Computed values

With rSCAN, we obtain for Zr2Sn2PtS10 in P-3m1 a calculated E_g (direct) of 1.457 eV. With r2SCAN+D3(BJ), we obtain for CSbO3 in R-3m (on the lattice of CBiO3) a calculated E_g (direct) of 1.943 eV. With MS2, we obtain for Rb2NaRhI4Br2 in C2/m (at 4 GPa) a calculated E_g (direct) of 1.681 eV. Calculations on MgHg4Se4Te in Imm2 with HSE06 yield a calculated E_g (direct) of 0.302 eV. With HSE06, we obtain for SrMg2H6 in P4/mmm (at 16 GPa) a calculated E_g (direct) of 3.624 eV. Calculations on Zn2PBr in I-42d ([001] axis strained uniaxially by -0.5%) with HSE06 yield a calculated E_g (direct) of 2.892 eV. With DD-r2SCANH+SOC, we obtain for AlInS3 in Cmc21 a calculated E_g (direct) of 3.719 eV. Calculations on Li2MgHgN2 in R3m with HSE06 yield a calculated E_g (direct) of 0.350 eV. With optB88-vdW, we obtain for AgScSe2 in R3m a calculated E_g (direct) of 1.331 eV. With rVV10, we obtain for CO2 in P42/mnm (at 2 GPa) a calculated E_g (direct) of 6.952 eV. Calculations on cubic perovskite SrSiO3 with B3PW91 yield a calculated E_g (direct) of 5.602 eV. With optB88-vdW, we obtain for Ba4Zn2SbAsBi2 in Cm (remark: doubtful: the gap is so narrow that the bands may be crossed or inverted) a calculated E_g (direct) of 0.125 eV. Calculations on Mo2SSeTe2 in P3m1 with HSE06+D3(BJ) yield a calculated E_g (direct) of 0.765 eV. Calculations on ordered Ga0.5Al0.5Sb in R3m (external pressure of 4 GPa) with GLLB-SC yield a calculated E_g (direct) of 1.014 eV. With mTASK, we obtain for ordered BeS0.5Se0.5 in I-42d a calculated E_g (direct) of 4.466 eV. Calculations on Al3Ga4NP6 in R3m with HSE06 yield a calculated E_g (direct) of 1.176 eV. With TPSS, we obtain for ordered Si0.5Sn0.5 in R-3m a calculated E_g (direct) of 0.409 eV. Calculations on PtK2Te2 in Immm with CAM-B3LYP yield a calculated E_g (direct) of 5.034 eV. Calculations on alpha-MgCl2 in R-3m with HSE06+D3(BJ) yield a calculated E_g (direct) of 7.032 eV. Measurements on MgCl2 (R-3m) find a band gap of 9.2 eV. Calculations on CdSiP2 in I-42d ([100] axis strained uniaxially by +0.5%) with r2SCAN yield a calculated E_g (direct) of 1.585 eV. Experiment gives unstrained CdSiP2 (I-42d) a smallest direct gap of 2.71 eV (300 K, reflectance spectra). Calculations on monoclinic HfO2 in P21/c (external pressure of 2 GPa) with DD-RSH-CAM yield a calculated E_g (direct) of 6.783 eV. Experimentally, HfO2 (monoclinic, P21/c) at ambient pressure has a smallest direct gap of 5.61 eV (powder, 300 K, diffuse reflectance). Calculations on SnZn2SiO6 in R3 with LDA yield a calculated E_g (direct) of 2.185 eV. With r2SCAN, we obtain for SiO2 in C2 (-2.4% biaxial (010) strain at constant perpendicular cell length) a calculated E_g (direct) of 6.500 eV. In the lab, unstrained SiO2 (P42/mnm) shows an optical gap of 8.75 eV (single crystal, 290 K, optical absorption threshold). With HISS+SOC, we obtain for SnThK2S4 in P2/m (same cell size and shape as Rb2ThSnS4) a calculated E_g (direct) of 2.485 eV. Calculations on NbAlO4 in Pnc2 with HSE06 yield a calculated E_g (direct) of 4.883 eV. Calculations on InSbGeTe4 in R3m (-2% biaxial strain parallel to (0001)) with r2SCAN+rVV10 (remark: doubtful: the gap is so narrow that the bands may be crossed or inverted) yield a calculated E_g (direct) of 0.820 eV. Calculations on AgScSrS3 in Cmcm (same cell size and shape as SrScAgSe3) with GW (G0W0 from HSE06) yield a calculated E_g (direct) of 3.176 eV. With HSE06, we obtain for ordered Ga0.5Al0.5N in P4/mmm a calculated E_g (direct) of 3.728 eV. Calculations on HgSnSrO2Cl2 in Cm with PBEsol+D3(BJ) yield a calculated E_g (direct) of 2.381 eV. With N12-SX, we obtain for ZnBaSrN2 in I4mm a calculated E_g (direct) of 1.653 eV. With HSE06+D3, we obtain for H in Pa-3 (at 1 GPa) a calculated E_g (direct) of 11.41 eV. In experiments on H2 (solid, P63/mmc), the optical gap is 10.9 eV (electronic excitation threshold at zero pressure). Calculations on NbYO4 in P2/c (+2.4% [100] uniaxial strain, lateral dimensions fixed) with r2SCAN yield a calculated E_g (direct) of 4.165 eV. In the lab, unstrained NbYO4 (C2/c) shows an optical gap of 4.3 eV (luminescence excitation spectrum).